First-principles data

## HfRu₂Ir₂Ga₂Al (R3m, #160)
r2SCAN+rVV10 results
volumetric mass density: 13.56 g/cm3
energy relative to competing phases: 22 meV atom⁻¹
cohesive energy Ec: 6.40 eV per atom
total DOS at the Fermi energy: 0.22 per eV per atom

## Ca2Ti3N5 (R-3m)
r2SCAN results
volumetric mass density: 4.42 g/cm3
energy relative to competing phases: 22 meV atom⁻¹
cohesive energy Ec: 5.89 eV per atom
total DOS at the Fermi energy: 0.20 per eV per atom

## ordered Mg₀.₅Cd₀.₅O (R3̄m, #166)
r2SCANh results
V/N: 11.1 A^3/atom

## MgZn₂As₂ (P4₂/nmc, #137), no spin
HSEsol results
calculated minimum direct band gap: 0.92 eV
volumetric mass density: 4.84 g/cm3

## Fe₃Ga₂Al₆ (P1̄, #2)
r2SCAN results
volumetric mass density: 5.11 g/cm3
energy relative to competing phases: 9 meV atom⁻¹
cohesive energy Ec: 3.94 eV per atom
total DOS at the Fermi energy: 0.27 per eV per atom

## GdAuO₃ (Pbcm, #57), (100) slab
r2SCAN results
IP: 5.55 eV

## NaCl-type terbium monoarsenide
r2SCAN results
volumetric mass density: 7.83 g/cm3
energy relative to competing phases: -292 meV atom⁻¹
total DOS at the Fermi energy: 0.08 per eV per atom

## palladium(IV) oxide (PdO₂) (Pnnm, #58)
r2SCAN+rVV10 results
modulus of elasticity in shear: 93 GPa
E-modulus: 243 GPa

## calcium scandium oxide (CaSc₂O₄) (Pnma, #62)
r2SCAN results
V/N: 11.7 A^3/atom
measured: volume = 11.80 Å³/atom (diffraction)

## Ca₃AgSn₃ (C2/m, #12)
r2SCAN results
calculated energy band gap: 0.00 eV

## ordered CdSb₀.₅As₀.₅ (Pca2₁, #29)
Boltzmann equation in r2SCAN+rVV10 results
κL,max/κL,min at 300 K (r2SCAN, BTE): 1.25
lattice thermal conductivity along the least conductive direction at 300 K (BTE, r2SCAN): 1.00 W/(m·K)
r2SCAN Boltzmann-equation mean phonon linewidth relative to frequency at 300 K: 3.90 %
mean κ_lat at T = 300 K obtained by solving the phonon Boltzmann equation with r2SCAN force constants: 1.09 W/(m·K)

## Mg2AlTi9N12 (P-3m1)
r2SCAN results
net magnetization: 0.00 μB/atom

## Li₂In₄AlAs₃Se₄ (I4̄m2, #119)
r2SCAN+rVV10 results
modulus of elasticity in shear: 22 GPa
E-modulus: 56 GPa

## AgGa₃ (R3̄m, #166)
r2SCAN results
modulus of elasticity in shear: 19 GPa
E-modulus: 51 GPa

## BaLa₂TiO₆ (Pc, #7)
r2SCAN with the gap of HSE06, with independent particles results
largest principal refractive index in the long-wavelength limit: 2.11
E0 (Wemple-DiDomenico model): 8.7 eV

## PaBO4 (I41/amd), temperature: 300
Boltzmann equation in r2SCAN results
κl,avg at T = 300 K (r²SCAN): 12.5 W/(m·K)
lattice thermal conductivity along the least conductive direction at 300 K (BTE, r2SCAN): 11.19 W/(m·K)
κL,max/κL,min at 300 K (r2SCAN, BTE): 1.34
r2SCAN Boltzmann-equation mean phonon linewidth relative to frequency at 300 K: 1.15 %
relative coherence contribution to the lattice thermal conductivity at 300 K (BTE, r2SCAN): 3.06 %